First-principles data

r2SCAN+D3(BJ)-ATM predicts that orthorhombic InGaB2N4 (Amm2, #38) (under uniaxial strain of +3.6% in the [010] direction) has a total energy per atom referenced to zero strain of 10.58 meV per atom and a σ (uniaxial, tension positive) of 9.551 GPa.
When unstrained ScN (rock salt, Fm-3m) is measured, the band gap is 1.2 eV (ARPES). DFT-LDA gives rock-salt ScN (under uniaxial strain of +4.5% in the [111] direction) a calculated band gap of 0.00 eV.
GAM gives TaNb3Co4Si4 (P-43m) a polycrystalline P-wave velocity of 6.975 km/s, a polycrystalline transverse sound velocity of 3.994 km/s and a Θ_D (elastic) of 542.8 K.
MS-B86bl predicts that tetragonal VCrSe2 (P-4m2, #115) (remark: doubtful: it includes the strain energy of another functional's geometry) has a ΔE_f of -0.42 eV/atom.
DFT (PBEsol) gives monoclinic Hf3ZrSe8 (P2/m, #10) a ΔE_f of -1.19 eV/atom.
DFT-LDA gives trigonal HfRuI6 (P-31m, #162) ((0001) biaxial strain, ε = +0.75%) a total energy per atom referenced to zero strain of 0.349 meV per atom and a mean in-plane normal stress in the tension-positive convention of 0.211 GPa.
HSE06 hybrid DFT predicts that BaCu2Al (R-3m) (+1.5% uniaxial strain along [0001]) (remark: without LO-TO splitting) has an ω_max(Γ) of 295 cm-1.
PET-OMAD-S (machine-learned potential) predicts that tetragonal ScZrN2 (P4/mmm, #123) (under uniaxial strain of -1% in the [110] direction) has a total energy per atom referenced to zero strain of 1.668 meV per atom and a σ (uniaxial, tension positive) of -4.798 GPa.
SOGGA gives TiNi5 (Cmmm) (-3% uniaxial strain along [001]) a volume per atom of 10.8 Å³/atom.
DFT (PBEsol) predicts that orthorhombic Ba2MgSe3 (Immm, #71) has a harmonic mean of the directional hole effective masses of 0.464 m₀, a G_VRH of 20.07 GPa, an aggregate Young's modulus Y (VRH) of 52.16 GPa, a median photon energy hν for optical transitions of 5.230 eV and a ν_H of 0.299.
HSE06 hybrid DFT predicts that tetragonal Cs2TeCl4Br2 (I4/mmm, #139) has a Θ_D (elastic) of 114.8 K.
r2SCAN+D4 predicts that rhombohedral KSr2O6I (R-3, #148) has a calculated band gap of 3.65 eV.